Simulation summary

Task: estimate the r²SCAN result for γ-iron disilicide ((111) biaxial strain, ε = +0.5%).
Answer: average volume per atom 12.8 A^3/atom
Experiment gives unstrained FeSi2 (P4/mmm) a volume of 12.47 Å³/atom (diffraction).

Q: What does r²SCAN give for Hg4SnS4Te (#160)?
A: The ρ_calc is 8.500 g/cm^3, the average nearest-neighbor distance is 2.763 Å, the lattice parameter a is 4.028 Å and the Hg-site bond length averaged over the 6 nearest neighbours is 2.840 Å.